Compound  Symmetry  Case  Theory  Remark  Result  measured
2H-AlP(11-20) surface  -  3.9 Å film  HSE06@PBE  -  theoretical minimum direct band gap 3.289 eV  bulk AlP (F-43m): smallest direct gap 3.62 eV (experimental value from Madelung's handbook)
AgBSe2  -  Ga substituting for B in a sheet, 1 in 8  GGA-PBEsol  -  substitutional energy -0.83 eV  -
VMoPd  P4/nmm  -  r2SCAN-L  -  near-Fermi-level density of states (DOS, window half-width ≈ 0.4 eV) 1.000 states/eV per atom  -
TiIrCuAl  F-43m  -  GGA-PBEsol  -  lowest q = 0 optical phonon frequency ν_opt (minus sign if imaginary) 108.9 cm⁻¹  -
Au13Cu3  Amm2  Pt substituting for Au (site 4 of 7), 1 in 26  r2SCAN-L  -  near-Fermi-level density of states (DOS, window half-width ≈ 0.4 eV) 0.280 states/eV per atom  -
Ti6Rh7Al16  Fm-3m  point defect Hf_Ti, 1 in 6  LDA  -  near-Fermi-level density of states (DOS, window half-width ≈ 0.4 eV) 0.568 states/eV per atom  -
Ca3Pd2Ag  P4/mmm  -  r²SCAN  -  enthalpy of formation -0.55 eV per atom  -
Hg2AsCl2  C2/m  point defect V_As[0] (site 2 of 2), 40-atom cell  r2SCAN+D3(BJ)  doubtful  total magnetic moment per cell 0.977 μ_B  -